Simulation summary

When orthorhombic Li$_3$PSe$_4$ (space group Pmn2$_1$, orthorhombic) is calculated with HSE06, the calculated lowest direct band-gap energy E$_{dir}$ is 3.024 eV.
When orthorhombic FNbO$_2$ (space group Imma, orthorhombic) is calculated with HISS, the calculated lowest direct band-gap energy E$_{dir}$ is 4.209 eV. In the lab, FNbO2 (ReO3 type, Pm-3m) shows an optical gap of 3.1 eV (diffuse reflectance).
When orthorhombic GeHfO$_4$ (space group Pmmm, orthorhombic) is calculated with r2SCAN+rVV10, the calculated lowest direct band-gap energy E$_{dir}$ is 1.823 eV.
When orthorhombic Cd$_4$HgS$_4$Te (space group Imm2, orthorhombic) is calculated with PBEsol, the calculated lowest direct band-gap energy E$_{dir}$ is 0.212 eV.
We ran vdW-DF3-opt1 on trigonal HgMg$_3$S$_8$Zn$_4$ (space group P3m1, trigonal) and found that its calculated lowest direct band-gap energy E$_{dir}$ is 1.035 eV.
When rhombohedral BiGeTe$_3$ (space group R-3, rhombohedral) (uniaxial strain ∥ [1-100]: +4.5%) is calculated with DD-r2SCANH, the calculated lowest direct band-gap energy E$_{dir}$ is 0.686 eV.
When CdZn3S3Se (space group R3m) is calculated with RS-DDH, the calculated lowest direct band-gap energy E$_{dir}$ is 2.525 eV.
When monoclinic GeTe$_2$ (space group P2$_1$/c, monoclinic) is calculated with HSE06+D3(BJ) (remark: doubtful: the gap is so narrow that the bands may be crossed or inverted), the calculated lowest direct band-gap energy E$_{dir}$ is 0.758 eV.
We ran RS-DDH on KAuF6 (space group R-3) and found that its calculated lowest direct band-gap energy E$_{dir}$ is 6.568 eV.
We ran vdW-DF3-opt2 on rhombohedral HgMg$_3$S$_2$Te$_2$ (space group R3m, rhombohedral) and found that its calculated lowest direct band-gap energy E$_{dir}$ is 0.167 eV.
When trigonal CdSe (space group P3$_1$21, trigonal) is calculated with HSE06 (remark: doubtful: the cell's symmetry or starting geometry may have kept it from a lower structure), the calculated lowest direct band-gap energy E$_{dir}$ is 1.211 eV. Measurements on CdSe (wurtzite, P63mc) find a band gap of 1.73 eV (at Γ).
We ran r2SCAN+D3(BJ) on beta-GaSe ((10-10)-plane biaxial strain: -1%) and found that its calculated lowest direct band-gap energy E$_{dir}$ is 1.504 eV. As measured, unstrained GaSe (P63/mmc) has a smallest direct gap of 1.97 eV (powder, diffuse reflectance).
When YCuSe2 (space group R-3m) is calculated with DSH, the calculated lowest direct band-gap energy E$_{dir}$ is 4.248 eV.
When rhombohedral PbS$_2$Sn (space group R-3m, rhombohedral) (+1.5% biaxial (0001) strain at constant perpendicular cell length) is calculated with HSE06 (remark: doubtful), the calculated lowest direct band-gap energy E$_{dir}$ is 0.444 eV.
We ran HSE06 on rhombohedral Al$_2$As$_4$In$_3$Sb (space group R3m, rhombohedral) (in the Ga$_3$Al$_2$As$_4$Sb lattice) and found that its calculated lowest direct band-gap energy E$_{dir}$ is 0.694 eV.
We ran rSCAN on Ba2AlTaO6 (space group Fm-3m) (at 15 GPa) and found that its calculated lowest direct band-gap energy E$_{dir}$ is 4.200 eV.
When rhombohedral AgScTe$_2$ (space group R3m, rhombohedral) is calculated with TASK, the calculated lowest direct band-gap energy E$_{dir}$ is 1.623 eV.
When rhombohedral BeCdSe$_4$Zn$_2$ (space group R3m, rhombohedral) is calculated with revM06, the calculated lowest direct band-gap energy E$_{dir}$ is 3.695 eV.
We ran HISS on CaGeO$_3$ perovskite (space group Pnma, orthorhombic) ((100)-plane biaxial strain: -1.5%) and found that its calculated lowest direct band-gap energy E$_{dir}$ is 5.236 eV.
When monoclinic Al$_3$BNP$_3$ (space group Cm, monoclinic) (at p = 6 GPa) is calculated with DD-r2SCANH, the calculated lowest direct band-gap energy E$_{dir}$ is 1.161 eV.
When monoclinic AsCd$_2$Ge$_2$P$_3$ (space group C2, monoclinic) (+2% strain along the [100] axis, no transverse cell relaxation) is calculated with DD-r2SCANH, the calculated lowest direct band-gap energy E$_{dir}$ is 1.188 eV.
When tetragonal Be$_4$CsP$_3$ (space group P4/mmm, tetragonal) (at p = 4 GPa) is calculated with HSE06, the calculated lowest direct band-gap energy E$_{dir}$ is 1.400 eV.
We ran DD-r2SCANH on monoclinic ClF (space group P2$_1$/c, monoclinic) (at p = 1.5 GPa) and found that its calculated lowest direct band-gap energy E$_{dir}$ is 6.149 eV.
We ran GW (G₀W₀@r2SCAN) on triclinic Br$_3$Ca (space group P-1, triclinic) (in the SrBr$_3$ lattice) and found that its calculated lowest direct band-gap energy E$_{dir}$ is 3.895 eV.
We ran LDA on rhombohedral SSr$_2$Te (space group R-3m, rhombohedral) (in the Ca$_2$STe lattice) and found that its calculated lowest direct band-gap energy E$_{dir}$ is 1.827 eV.
We ran SCAN on cubic GeOs (space group P2$_1$3, cubic) (in the OsSi lattice) and found that its calculated lowest direct band-gap energy E$_{dir}$ is 0.602 eV.
We ran HSE06 on tetragonal InN$_4$Sc$_3$ (space group I4/mmm, tetragonal) (uniaxial strain ∥ [001]: +2%) and found that its calculated lowest direct band-gap energy E$_{dir}$ is 1.824 eV.
When orthorhombic GePtS (space group Pca2$_1$, orthorhombic) is calculated with r2SCAN, the calculated lowest direct band-gap energy E$_{dir}$ is 1.613 eV.
When trigonal Al$_3$InP$_2$Sb$_2$ (space group P3m1, trigonal) (uniaxial strain ∥ [1-100]: +0.5%) is calculated with r2SCAN, the calculated lowest direct band-gap energy E$_{dir}$ is 0.545 eV.
We ran MS1 on wurtzite FH$_4$N (at p = 6 GPa) and found that its calculated lowest direct band-gap energy E$_{dir}$ is 6.804 eV.
When ZrSn3S5Se3 (space group R3m) is calculated with mBJ, the calculated lowest direct band-gap energy E$_{dir}$ is 0.971 eV.
When tetragonal AgCuIn$_2$S$_4$ (space group I-4, tetragonal) is calculated with GAM, the calculated lowest direct band-gap energy E$_{dir}$ is 0.477 eV.